With r²SCAN+rVV10, we obtain for one Ca atom on free-standing monolayer 1H-MoS2 with a 21.8° tilt boundary of pentagons and heptagons, with S-S bonds (at the transition state for passing through) an atom-to-midplane distance of the sheet of 0.00 Å, a QTAIM charge of Ca of 1.26 e, a Hirshfeld magnetic moment of Ca of 0.09 Bohr magnetons, a M_tot of 2 Bohr magnetons, a minimum Ca–S separation of 2.60 Å and a minimum Ca–Mo separation of 2.74 Å.

With DD-RSH-CAM, we obtain for a B interstitial (B_{i}) in AlSb (remark: a lower state may be missing; the guest may have taken a host atom's site; a further charge may be stable; this method missed its lab check) a most positive thermodynamically stable charge state of 1 e.

With rev-vdW-DF2, we obtain for the reaction AlH3(N(CH3)3)* → AlH3* + N(CH3)3* on Al-terminated θ-CuAl2(001) precovered with 2.2 acac per nm² (1.83 nm² cell, acac: acetylacetonate) (remark: this method missed its lab check on clean surfaces' barriers; the layer has a lower arrangement that the search missed; the surface itself rearranges; the layer rearranges into a higher form than its reference, and a lower one may exist; only an estimate, as no saddle converged) a transition-state energy relative to the gas-phase reactant of -0.35 eV.

Calculations on FeSi-type PtAl with DFT (r2SCAN) yield a length of lattice vector a of 4.8796 Å. In experiments on PtAl (P213), a = 4.863 Å (FeSi type, powder XRD with LaB6 standard).

With HISS, we obtain for an O vacancy (V_{O}) in ZnO (M_tot = 0 μ_B at q = +2, M_tot = 1 μ_B at q = +1) (remark: one charge is never the lowest (negative U)) a generalized coordinate change ΔQ, charge states +2/+1 of 5.93 amu^½ Å and a largest single-atom relaxation between charge states +2 and +1 of 0.36 Å.

Calculations on a surface O atom (bonded to Si, and to Mg of the adsorbate; 0.8 Å below the adsorbate-free surface's top heavy atom) beside reacted MgCp2 (split into C5H5Mg (on O) and C5H5 (on Si)) on dried amorphous SiO2, with strained, exposed Si and 1.4 free OH per nm² (coverage 0.69 per nm²) with PBEsol ΔSCF on r²SCAN+rVV10 geometries (remark: its lab check passed, but had no case like this; one small patch, and a learned potential made the glass; the surface is metastable, as it has a lower form; other products may be lower) yield a binding energy E_b of the oxygen 1s level with respect to the vacuum level of the surface without adsorbates (calibrated to one measured line) of 536.29 eV and an O 1s BE shift from the substrate signal of -1.89 eV.

Calculations on gaseous VI2⁺ (triplet, cation of: vanadium diiodide) with ωB97M-V//ωB97X-D3(BJ) (remark: the singlet is spin-contaminated, so the true gap is probably about twice this) yield a ΔE_elec(singlet − triplet) of 0.54 eV.

Calculations on gaseous PCl2(SMe) (name: dichloro(methanethiolato)phosphine) with ωB97M-V//ωB97X-D3(BJ) yield a P 3p character of the excess-electron orbital in the relaxed anion of 65 %, a S 3p character of the excess-electron orbital in the relaxed anion of 19 %, a Cl 3p character of the excess-electron orbital in the relaxed anion of 12 % and a root-mean-square orbital radius r_rms of the excess electron (relaxed anion) of 1.9 Å.

Calculations on the Rb–Re pair (neutral atoms, isolated) (for the lowest-energy unrestricted determinant found) with scalar-relativistic r²SCAN yield a number of unpaired electrons (n_α − n_β) at r = 1.4 Å of 2, a number of unpaired electrons (n_α − n_β) at r = 1.5 Å of 2, a number of unpaired electrons (n_α − n_β) at r = 2 Å of 2, a number of unpaired electrons (n_α − n_β) at r = 2.2 Å of 4, a number of unpaired electrons (n_α − n_β) at r = 2.4 Å of 4 and a number of unpaired electrons (n_α − n_β) at r = 2.6 Å of 4.

Calculations on the reaction Ti(C6H6)2* → Ti(cyclo[CCHCHCHCHCH])(C6H6)* + H* on Al-terminated Al3Ti(110) with harmonic transition-state theory on r²SCAN+rVV10//rev-vdW-DF2 (remark: the same calculation in rev-vdW-DF2 missed its lab check on barriers; may include the slab's own magnetism; the barrier may be too low, as DFT didn't follow the whole path) yield a log10 of the rate constant of the forward reaction in s⁻¹ at 200 °C of 6.5, a log10 of the rate constant of the forward reaction in s⁻¹ at 300 °C of 7.5, a log10 of the rate constant of the forward reaction in s⁻¹ at 400 °C of 8.2, a log10 of the backward rate constant in site⁻¹ s⁻¹ at 300 °C and unit coverages of 2.6 and a log10 of the reactive sticking coefficient at 300 °C of -3.0.

With HSE06 at r²SCAN's lattice, we obtain for the Si-Sn pair (Si_{Hf}–Sn_{Hf}) in monoclinic HfO2 (charge state +1, C1 symmetry) a mean Si–O distance (defect Si to 4 O neighbours) of 1.652 Å.

With harmonic transition-state theory on RPBE//rev-vdW-DF2, we obtain for CH3OH* + Cl* → CH3O* + HCl* on Ru(0001) (remark: only an estimate, as no saddle converged) a log₁₀(k_1/s⁻¹), forward step, per site with θ = 1 for each adsorbed reactant, T = 200 °C of -1.6, a log₁₀(k_1/s⁻¹), forward step, per site with θ = 1 for each adsorbed reactant, T = 300 °C of 1.1, a log₁₀(k_1/s⁻¹), forward step, per site with θ = 1 for each adsorbed reactant, T = 400 °C of 3.0 and a log10 of the backward rate constant in site⁻¹ s⁻¹ at 300 °C and unit coverages of 11.0.

Calculations on an In atom (bonded to 5 O at 2.02 to 2.40 Å) in InGaZnO4 in the amorphous phase (pristine, quenched model 8) with r²SCAN with semicore states (remark: such values missed their lab check, which had only other elements; a learned potential made the glass) yield a ¹¹⁵In quadrupolar coupling constant C_Q of 336 MHz.

With PBEsol on rescaled r²SCAN geometries, we obtain for a free-standing 0.42 nm thick (100) film of TiN (space group Fm-3m) (2 atomic layers) (remark: not checked against measurements) an E − E_bulk per atom at 0 K of 0.434 eV per atom and an excess energy per unit nominal surface area at 0 K of 1.57 J/m^2.

Calculations on SiOCH(CH3)2 adsorbed on Si-terminated C49-TiSi2(021) (axes a < c < b) with rev-vdW-DF2 (remark: this method missed its lab check) yield a formation energy relative to CH4(g), H2O(g), SiH4(g) and H2(g) of 0.46 eV.

With transition-state theory on rev-vdW-DF2//r²SCAN+rVV10 (no better than guessing on published processes), we obtain for the initial uptake of tricarbonyl(2,3-dimethylbutadiene)ruthenium after the inhibitor butanal (100 Pa; a full layer wherever it stays) on bare Ru(0001) versus methylated amorphous SiO2 (a model of SiOCH), with 2.8 Si-CH3 and 1.4 OH per nm² (precursor at 10 Pa) (remark: this method missed its lab check on sticking probabilities; first steps on ideal surfaces, not a film's selectivity; one patch of a glass that a learned potential made; the limits are for a further step that takes 1 s or no time; the slab may have a lower form; this approach missed its lab check on selectivity; uptake on Ru(0001) may be too high; uptake on SiOCH may be too low) a lower limit of log_10[R_uptake(Ru(0001))/R_uptake(SiOCH)] at 250 °C of -3.3, a lower limit of log_10[R_uptake(Ru(0001))/R_uptake(SiOCH)] at 350 °C of -3.6, a log10(uptake rate on Ru(0001) / uptake rate on SiOCH) at 250 °C, upper limit of -0.8 and a log10(uptake rate on Ru(0001) / uptake rate on SiOCH) at 350 °C, upper limit of -1.2.